Simulation summary

CdAl2SnO6 [R3]
functional: DD-r²SCANH
theoretical widest gap near the Fermi level: 5.191 eV
theoretical gap between filled and empty levels: 5.191 eV

Au1 Cs1 Te2 Zn1 [Cmme, No. 67], Hg-on-Au substitution (Hg_Au), with 25% mercury
functional: r²SCAN+D4
theoretical widest gap near the Fermi level: 0.878 eV
theoretical gap between filled and empty levels: 0.000 eV

Ra2AsI [R-3m], neutral I interstitial, 28-atom cell
functional: rev-vdW-DF2
theoretical widest gap near the Fermi level: 1.072 eV
theoretical gap between filled and empty levels: 0.177 eV

Cd1 Cu2 S2 Se2 Si1 [Fmm2, No. 42], Cl-on-Se substitution (Cl_Se), 1/8 substitution
functional: HSE06 hybrid DFT
theoretical widest gap near the Fermi level: 1.612 eV
theoretical gap between filled and empty levels: 0.000 eV

2H-ScCuO2 [P63/mmc], S substituting for O, 1 in 16
functional: HISS
theoretical widest gap near the Fermi level: 3.877 eV
theoretical gap between filled and empty levels: 3.877 eV
experimental value: undoped ScCuO2 (phase not stated): optical gap = 3.3 eV

P2 Se1 [P2_1/m, No. 11]
functional: HISS
theoretical widest gap near the Fermi level: 0.806 eV
theoretical gap between filled and empty levels: 0.806 eV

Cd2 Mg1 S3 [Immm, No. 71], Se-on-S substitution (Se_S) (site 2 of 2), 1/15 substitution
functional: MN12-SX
theoretical widest gap near the Fermi level: 1.763 eV
theoretical gap between filled and empty levels: 1.763 eV

K2HN3C3O3 [Cmcm, No. 63], As-on-C substitution (As_C) (site 2 of 2), 1/6 substitution
functional: B1WC
theoretical widest gap near the Fermi level: 2.683 eV
theoretical gap between filled and empty levels: 1.754 eV
net spin moment of the cell: 1 μB
largest spin moment on one atom: 0.196 μB
experimental value: undoped K2HN3C3O3 (Cmcm): optical gap = 4.94 eV (UV absorption cut-off edge)

Ba1 Cr1 O4 [I4_1/a, No. 88], W-on-Cr substitution (W_Cr), 1/10 substitution
functional: DSH
theoretical widest gap near the Fermi level: 6.147 eV
theoretical gap between filled and empty levels: 6.147 eV
experimental value: undoped Ba1 Cr1 O4 (Pnma): optical gap = 2.63 eV (at an unstated temperature)

Sr2InSbO6 [C2/m], neutral Sr vacancy, 30-atom cell
functional: HSE06 hybrid DFT
theoretical widest gap near the Fermi level: 2.512 eV
theoretical gap between filled and empty levels: 0.000 eV
net spin moment of the cell: 2 μB
largest spin moment on one atom: 0.578 μB
experimental value: Sr2InSbO6 (P21/c): optical gap = 4.0 eV (roughly, leaving aside a weak absorption at lower energies, at room temperature, by diffuse reflectance, on a powder)

Ga2 In5 P7 [R3m, No. 160]
functional: vdW-DF2
theoretical widest gap near the Fermi level: 0.389 eV
theoretical gap between filled and empty levels: 0.389 eV

orthorhombic perovskite BaTiO3
functional: HSE06 hybrid DFT
theoretical widest gap near the Fermi level: 3.747 eV
theoretical gap between filled and empty levels: 3.747 eV
experimental value: BaTiO3 (perovskite): band gap = 3.2 eV (approximate, undoped)

La2 O5 Sr2 [Cmce, No. 64], Hf-on-La substitution (Hf_La), 1/8 substitution
functional: r²SCAN+D3(BJ)-ATM
theoretical widest gap near the Fermi level: 2.822 eV
theoretical gap between filled and empty levels: 0.843 eV

MgZn6O7 [Imm2], neutral O interstitial, 28-atom cell
functional: PBE0
theoretical widest gap near the Fermi level: 3.576 eV
theoretical gap between filled and empty levels: 3.576 eV

h-YInO3, Bi-on-In substitution (Bi_In), 1/6 substitution
functional: DFT (PBEsol)
theoretical widest gap near the Fermi level: 1.795 eV
theoretical gap between filled and empty levels: 1.795 eV
experimental value: undoped YInO3 (P63cm): band gap = 3.8 eV (powder, diffuse reflectance edge)

B1 Cu1 S2 [I-42d, No. 122], Cd-on-Cu substitution (Cd_Cu), 1/10 substitution
functional: HSE06 hybrid DFT
theoretical widest gap near the Fermi level: 2.622 eV
theoretical gap between filled and empty levels: 0.000 eV
experimental value: B1 Cu1 S2 (I-42d): optical gap = 3.61 eV (at an unstated temperature, by diffuse reflectance, on a powder)

S3 Zr1 [P2_1/m, No. 11], Fe-on-S substitution (Fe_S) (site 1 of 3), with 8.33% iron
functional: CAM-B3LYP
theoretical widest gap near the Fermi level: 4.010 eV
theoretical gap between filled and empty levels: 4.010 eV
net spin moment of the cell: 2 μB
largest spin moment on one atom: 2.722 μB
experimental value: undoped S3 Zr1 (monoclinic, P21/m): optical gap = 2.17 eV (single crystal, optical transmission)

H6 K2 Si1 [Fm-3m, No. 225]
functional: revTPSS
theoretical widest gap near the Fermi level: 2.786 eV
theoretical gap between filled and empty levels: 2.786 eV

B4 Mg1 [Pnma, No. 62], Li-on-B substitution (Li_B) (5-fold site), 1/32 substitution
functional: r2SCAN meta-GGA
theoretical widest gap near the Fermi level: 0.257 eV
theoretical gap between filled and empty levels: 0.000 eV

Hf1 S6 Se2 Sn3 [C2/m, No. 12], As-on-S substitution (As_S) (next to 3 Sn), 1/12 substitution
functional: HSE06 hybrid DFT
theoretical widest gap near the Fermi level: 0.448 eV
theoretical gap between filled and empty levels: 0.448 eV
net spin moment of the cell: 1 μB
largest spin moment on one atom: 0.400 μB

Ba3 Hf2 Mn1 O9 [P-3m1, No. 164], neutral Li interstitial (Li_i), supercell of 30 atoms
functional: HSE06 hybrid DFT
theoretical widest gap near the Fermi level: 2.563 eV
theoretical gap between filled and empty levels: 2.563 eV
net spin moment of the cell: 7 μB
largest spin moment on one atom: 3.462 μB

Mg2 O6 W1 Zn1 [R3, No. 146]
functional: HSE06 hybrid DFT
theoretical widest gap near the Fermi level: 4.653 eV
theoretical gap between filled and empty levels: 4.653 eV

Cd8SSe3Te4 [P3m1]
functional: BEEF-vdW
theoretical widest gap near the Fermi level: 0.232 eV
theoretical gap between filled and empty levels: 0.232 eV

Rb2 Se2 Te1 [Cc, No. 9]
functional: DD-PBE0
theoretical widest gap near the Fermi level: 1.587 eV
theoretical gap between filled and empty levels: 1.587 eV